r2SCAN+D4 run on SiO2 (P6322), +2.25% shear strain between [11-20] and [1-100] finished: calculated Eg^dir = 6.254 eV [measured: unstrained SiO2 (P42/mnm): optical gap = 8.75 eV (single crystal, 290 K, optical absorption threshold)]